First-principles data

crystal  space group  system  functional  remark  calculated band gap [eV]  lab value
cubic NaSrSnNbO6  F-43m, no. 216  -  DD-PBE0  -  5.59  -
orthorhombic BeCu2SiSe4  Fmm2, no. 42  -  DFT-LDA  -  0.60  -
tetragonal ordered YHf0.5Zr0.5Rh6  I4/mmm, no. 139  -  r2SCAN meta-GGA  -  0.00  -
orthorhombic ordered In0.5Ga0.5Bi  Pmm2, no. 25  on the lattice of InGaSb2  HSE06 hybrid DFT  -  0.00  -
Cu2ZnGeS3Te  Aem2  -  r2SCAN meta-GGA  doubtful: the gap is so narrow that the bands may be crossed or inverted  0.08  -
cubic Ta15Ru  Pm-3m, no. 221  at 2.5 GPa  DFT (PBEsol)  -  0.00  -
cubic Au3Cu  Pm-3m, no. 221  +2% biaxial strain in the (111) plane  DFT (PBEsol)  -  0.00  unstrained Au3Cu (ordered L1_2, Pm-3m): band gap 0 eV (metallic, no gap)
monoclinic Li2Ga2SiS6  Cc, no. 9  -  r2SCANh  -  3.67  -
Co8RuIr  P3m1  -  r2SCAN meta-GGA  -  0.00  -
tetragonal PdCu4  P42/m, no. 84  -1.2% biaxial strain in the (001) plane  DFT (PBEsol)  -  0.00  -
WV2SnS8  P2/m  -  r2SCAN+D3(BJ)  -  0.00  -
tetragonal Mg2ScPd3  P4/mmm, no. 123  -  BLYP  -  0.00  -
hexagonal Nb2Mn3Pd  P63/mmc, no. 194  -  HSE06 hybrid DFT  -  0.00  -
tetragonal MgPt2Ni  P4/mmm, no. 123  spins alternating (100) planes  r2SCAN meta-GGA  -  0.00  -
monoclinic NaSr2Fe2N3  C2/c, no. 15  -  mBJ  -  1.06  -
orthorhombic ordered SnS0.25Se0.75  Cmmm, no. 65  -  HSE06 hybrid DFT  -  0.00  SnS0.25Se0.75 (alloy, Pnma): band gap 0.99 eV (77 K)
TaMoFe4  P-3m1  +2.4% biaxial strain in the (0001) plane  DFT (PBEsol)  doubtful  0.00  -
Ti2SSeTe2  R3m  -  HSE06+D3(BJ)  -  0.75  -
tetragonal NbCrIr6  P4/mmm, no. 123  -  LDA+SOC  -  0.00  -
tetragonal zinc metaborate  I4/m, no. 87  -  DFT (PBEsol)  -  3.49  -
SeS2  P-3m1  -  sX-LDA  -  0.67  -
NaP3O4Br2  Amm2  -  DFT-LDA  doubtful: it relaxed to a cell whose proportions differ from the given one's by over 8%  0.72  -
tetragonal tungsten trioxide  P-421m, no. 113  -  DFT (PBEsol)  -  1.05  WO3 (monoclinic): band gap 2.6 eV (approximate value)
orthorhombic SrMgSi  Pnma, no. 62  +1% uniaxial strain along [100]  HSE06 hybrid DFT  -  0.40  -